DFT results

Q: What does r2SCAN+rVV10 give for CsKTa2O6 (P4/mmm)?
A: The formation energy is -2.84 eV per atom.

Q: What does hybrid DFT (HSE06) give for BaPbF4 (I4_1/amd)?
A: The calculated bandgap is 6.14 eV.

Q: What does r2SCAN+rVV10 give for As4Te3 (R-3m)?
A: The density ρ is 6.10 g/cm^3, the decomposition energy ΔE_d (compound minus competing phases) is 57 meV/atom, the cohesion energy is 2.77 eV per atom and the total DOS at the Fermi energy is 0.10 per eV per atom.

Q: What does r2SCAN+rVV10 give for sodium tetrachloroferrate (P2_12_12_1)?
A: The formation energy is -1.49 eV per atom.

In the lab, BaCuN (C2/c) shows a volume of 20.67 Å³/atom (diffraction).
Task: estimate the DFT (PBE) result for BaCuN (C2/c).
Answer: mean atomic volume 21.0 Å^3/atom

Task: estimate the DFT (r2SCAN) result for LaNiSn2 (Cmcm).
Answer: bulk modulus 83 GPa

When Na2B6O10 (phase not stated) is measured, the formation enthalpy is -4580.6 kJ/mol, or -2.6375 eV/atom.
Task: estimate the DFT (PBE) result for NaB3O5 (Cc) (no spin).
Answer: formation energy -2.35 eV per atom

Q: What does an optimally tuned hybrid (PBE-based) give for indium disilicate (C2/m)?
A: The tuned amount of Fock exchange in the short range is 30.6 % and the mean-square spread of the Wannier orbital chosen for optimal tuning is 0.91 Å².

Task: estimate the DFT (r2SCAN) result for thorium monoarsenide (Fm-3m).
Answer: shear modulus of elasticity 50.6 GPa and Young's modulus E 131 GPa

Task: estimate the DFT (PBE) result for K2WBr6 (Fm-3m).
Answer: density ρ 4.11 g/cm^3, decomposition energy ΔE_d (compound minus competing phases) 10 meV/atom, cohesion energy 3.09 eV per atom and total DOS at the Fermi energy 0.67 per eV per atom

Task: estimate the DFT (r2SCAN) result for MnFe (P4/mmm).
Answer: density ρ 7.05 g/cm^3, cohesion energy 3.83 eV per atom and total DOS at the Fermi energy 0.51 per eV per atom

Q: What does r2SCAN+U+rVV10 give for TiIBr2 (Cmcm) (remark: the magnetic order is undecided)?
A: The net spin moment is 0.25 μ_B/atom.